First-principles data

DFT (PBEsol) predicts that barium dioxide in Cmcm (remark: without LO-TO splitting) has a maximum zone-center phonon frequency (no LO-TO splitting) of 895 cm^-1. When BaO2 (I4/mmm) is measured, the highest zone-centre phonon is 843 cm⁻¹ (powder, Raman).

DFT (PBEsol) predicts that Pb3S4Sn in R-3m (under 6 GPa pressure) (remark: without LO-TO splitting) has a maximum zone-center phonon frequency (no LO-TO splitting) of 257 cm^-1.

DFT (PBEsol) gives NiRuSn2V2 in I-42d (remark: without LO-TO splitting) a maximum zone-center phonon frequency (no LO-TO splitting) of 279 cm^-1.

DFT (PBEsol) gives Hf2CoN in Cmcm (-2.4% uniaxial strain along [010]) (remark: without LO-TO splitting) a maximum zone-center phonon frequency (no LO-TO splitting) of 516 cm^-1.

SevenNet-0 (machine-learned potential) gives TaW3 in Immm (remark: without LO-TO splitting) a maximum zone-center phonon frequency (no LO-TO splitting) of 163 cm^-1.

DFT (r2SCAN) predicts that CPb2 in I-4m2 (remark: without LO-TO splitting) has a maximum zone-center phonon frequency (no LO-TO splitting) of 520 cm^-1.

DFT (PBEsol) predicts that AlCuV in P4/nmm (remark: without LO-TO splitting) has a maximum zone-center phonon frequency (no LO-TO splitting) of 330 cm^-1.

MACE-MPA-0 (machine-learned potential) predicts that Mo2Si3Ti in Amm2 (+1.5% uniaxial deformation along [010], cell otherwise fixed) (remark: without LO-TO splitting) has a maximum zone-center phonon frequency (no LO-TO splitting) of 350 cm^-1.

DFT (r2SCAN) gives BaNiCu2 in R3m (remark: without LO-TO splitting) a maximum zone-center phonon frequency (no LO-TO splitting) of 238 cm^-1.

PET-OMAD-S (machine-learned potential) gives AuBTi in Cmcm (remark: without LO-TO splitting) a maximum zone-center phonon frequency (no LO-TO splitting) of 803 cm^-1.

DFT (PBEsol) predicts that strontium aluminum niobate in I4/m (+2.4% strain applied along the [110] axis) (remark: without LO-TO splitting) has a maximum zone-center phonon frequency (no LO-TO splitting) of 831 cm^-1.

DFT (PBEsol) predicts that HfNbMo2C4 in Pmm2 (remark: without LO-TO splitting) has a maximum zone-center phonon frequency (no LO-TO splitting) of 684 cm^-1.

PET-MAD-S 1.6 (machine-learned potential) gives As2ScSi2Zr in P4mm (remark: without LO-TO splitting) a maximum zone-center phonon frequency (no LO-TO splitting) of 272 cm^-1.

CHGNet 0.3.0 (machine-learned potential) gives Ga4InMgS8 in F-43m (-1% strain applied along the [111] axis) (remark: without LO-TO splitting) a maximum zone-center phonon frequency (no LO-TO splitting) of 327 cm^-1.

DFT (PBEsol) gives IrPZr in F-43m (remark: without LO-TO splitting) a maximum zone-center phonon frequency (no LO-TO splitting) of 254 cm^-1.

hybrid DFT (HSE06) predicts that Ba2IrO4 in I4/mmm (+1% (110) biaxial strain, out-of-plane dimension fixed) (remark: without LO-TO splitting) has a maximum zone-center phonon frequency (no LO-TO splitting) of 559 cm^-1.